Computed values

## TaW2 [Fmmm], +2% uniaxial strain along [100]
GGA-PBEsol results
unit-cell parameter a: 3.248 Å
unit-cell parameter b: 4.505 Å
c: 13.43 Å
density ρ: 18.54 g/cm^3
mean distance to the closest neighbouring atom: 2.737 Å
shortest Ta–X distance (X in the first shell): 2.777 Å

## Pb2SnTiS6 [Fm-3m]
PET-MAD-S 1.6 (machine-learned potential) results
remark: doubtful: it includes the strain energy of another functional's geometry
total-energy difference E − E_Pmm2: 181.8 meV/atom

## wurtzite ZnTe [P63mc]
GGA-PBE results
calculated bandgap: 1.1 eV
experiment: ZnTe (P63mc): band gap 2.3 eV (nanostructure, micro-photoluminescence of single nanowires at room temperature)

## HfZrTiTe6 [P3m1], (0001)-plane biaxial strain: +0.75%
LDA results
N(E) within ~0.2 eV of E_F: 0.388 states/eV per atom

## Co2Cu3Al3 [P-6m2]
SevenNet-l3i5 (machine-learned potential) results
bulk modulus K: 128 GPa

## TiIrO4 [Pmmm], +2% uniaxial strain along [010]
LDA results
N(E) within ~0.4 eV of E_F: 0.291 states/eV per atom

## tetragonal tungsten trioxide [P4/ncc]
r²SCAN results
remark: without LO-TO splitting
highest phonon wavenumber at q = 0 (without LO–TO splitting): 1078 cm^-1

## manganese telluride (MnTe) [Fm-3m], AFM, alternating (001) planes
TPSS results
net magnetic moment μ: 0.0 μ_B/atom